First-principles data

formula	space group	system	observed	method	remark	result
orthorhombic FeCo₁₀Ni	Pmm2	at p = 5 GPa	-	PBEsol	-	net spin moment 1.6 μ_B/atom
rhombohedral Pd₄Tl₃	R-3	-	-	PET-OMAD-S (machine-learned potential)	without LO-TO splitting	highest phonon wavenumber at q = 0 (without LO–TO splitting) 191 cm-1
monoclinic Ga₅NPAs₃	Cm	at p = 4 GPa	-	r²SCAN	-	V/N 19 Å³ per atom
CrB	Cmcm	-	-	rev-vdW-DF2	-	density of electronic states g(E) within roughly 0.2 eV on either side of the Fermi level 0.677 states/eV per atom; average band velocity magnitude at E_F 3.337 10⁵ m/s
orthorhombic MgCd₃Se₃Te	Pmm2	+1% equibiaxial strain in (001)	-	PBEsol+D3(BJ)	-	density of electronic states g(E) within roughly 0.2 eV on either side of the Fermi level 0.242 states/eV per atom
rhombohedral Zr₂Ta₃Cr	R-3m	-	-	r²SCAN	-	589 nm reflectivity 58.45 %; real refractive index (589 nm) 3.815; absorption index k at 589 nm 3.680; real refractive index (193 nm) 1.574; absorption index k at 193 nm 2.586
monoclinic Ga₂Sc₃N₅	C2/m	-	-	MS1	-	computed minimum direct band gap 1.941 eV
tetragonal Mg₂SnSiN₄	I-4	-	-	PBEsol+D3	-	computed bandgap 2.2 eV
trigonal AlSiO₃	P-31m	+2% axial strain along [1-100] at fixed cross-section	-	HSE06	-	nearest-neighbor distance averaged over all atoms 1.711 Å; shortest center-to-vertex distance in the Si coordination polyhedron 1.662 Å; maximum first-shell bond length around silicon 1.668 Å
rhombohedral CaBi₃Fe₃TiO₁₂	R3	at the lattice parameters of SrBi₃Fe₃TiO₁₂	-	BEEF-vdW	-	maximum site-projected spin moment 3.986 μB
tetragonal Fe₂VCSn	P4/mmm	-	-	PBEsol	not the ground state	net spin moment 0.6 μ_B/atom
Ta4Nb2C3	P3m1	-	-	PET-OMat-S (machine-learned potential)	-	bulk modulus 225 GPa
monoclinic La₄Zn₄InGa₃	Pm	-	-	HISS	-	density of electronic states g(E) within roughly 0.4 eV on either side of the Fermi level 0.405 states/eV per atom
NbC	F-43m	-	NbC (Fm-3m): volume 11.16 Å³/atom (diffraction)	PET-MAD-S 1.6 (machine-learned potential)	-	V/N 14 Å³ per atom
orthorhombic Hf₂C	Pnma	-	-	r²SCAN	-	density of electronic states g(E) within roughly 0.4 eV on either side of the Fermi level 0.518 states/eV per atom
LaIrSbO6	P312	-1.5% biaxial strain in the (0001) plane	-	LDA	-	net spin moment 0.1 μ_B/atom
orthorhombic In₅As₂Sb₃	Immm	-	-	SevenNet-0 (machine-learned potential)	-	formation enthalpy 0.0 eV atom⁻¹
orthorhombic Pb₃CdSe₄	Amm2	at p = 2 GPa	-	r2SCAN+rVV10	-	lattice parameter a 8.636 Å; lattice parameter b 4.100 Å; lattice parameter c 11.83 Å; density ρ 8.321 g/cm^3; nearest-neighbor distance averaged over all atoms 2.794 Å; shortest center-to-vertex distance in the Se coordination polyhedron 2.664 Å
InAlS2Se	Cmc21	+1.5% biaxial strain in the (010) plane	-	LMBJ	-	electron band mass 0.41 m_e
A15 V3Pt	Pm-3n	-	-	PET-OMat-S (machine-learned potential)	-	formation enthalpy -0.4 eV atom⁻¹
tetragonal TiNbMn₂	P4/mmm	-	-	MGGAC	doubtful	average band velocity magnitude at E_F 4.768 10⁵ m/s
orthorhombic Pb₄GaTaO₈	Cmmm	at p = 2 GPa	-	GAM	-	electron band mass 0.37 m_e
SrMg2NiF8	P2/m	-	-	PBEsol	doubtful	electron band mass 3.75 m_e
tetragonal RhPd₈	I4/mmm	-	-	PBEsol	-	V/N 14 Å³ per atom